Simulation summary

In experiments on BiBr3 (C2/m), the volume is 36.37 Å³/atom (diffraction). We ran r2SCAN+D4 on bismuth(III) bromide (#148) and found that its volume is 36 Å³ per atom. When the molybdenum beryllium boride MoBeB (#47) is calculated with r2SCAN meta-GGA, the volume is 9 Å³ per atom. We ran r2SCAN meta-GGA on the tantalum rhenium phosphide Ta₄ReP₅ (#87) and found that its volume is 16 Å³ per atom. When the thallium mercury indium telluride TlHg₂InTe₄ (#121) is calculated with r2SCAN+rVV10, the volume is 34 Å³ per atom. We ran r2SCAN meta-GGA on intermetallic Ta₂Re (#164) and found that its volume is 17 Å³ per atom. When intermetallic BaIn₄ (#139) is calculated with r2SCAN meta-GGA, the volume is 30 Å³ per atom. When intermetallic SrPb₂Bi₂ (#164) is calculated with r2SCAN meta-GGA, the volume is 38 Å³ per atom. We ran r2SCAN meta-GGA on LiNb(BO₃)₂ (#148) and found that its volume is 10 Å³ per atom. When BaRhIrP2 (P3121) is calculated with r2SCAN meta-GGA, the volume is 20 Å³ per atom. When the yttrium cadmium antimonide YCdSb (#129) is calculated with r2SCAN meta-GGA, the volume is 27 Å³ per atom. In the lab, NaAuTe (P63/mmc) shows a volume of 25.54 Å³/atom (diffraction). We ran r2SCAN meta-GGA on the sodium gold telluride NaAuTe (#67) and found that its volume is 31 Å³ per atom. When the titanium tantalum sulfide Ti₃Ta₂S₇ (#156) is calculated with r2SCAN+D4, the volume is 17 Å³ per atom. When intermetallic MgInSn₄ (#47) is calculated with r2SCAN meta-GGA, the volume is 26 Å³ per atom. When Ba₂PbTeO₆ (#148) is calculated with HSE06 hybrid DFT, the volume is 16 Å³ per atom. We ran r2SCAN meta-GGA on Mg₃SbN (#221) and found that its volume is 16 Å³ per atom. When the zirconium indium lead carbide Zr₂In₂Pb₅C (#164) is calculated with r2SCAN meta-GGA, the volume is 25 Å³ per atom.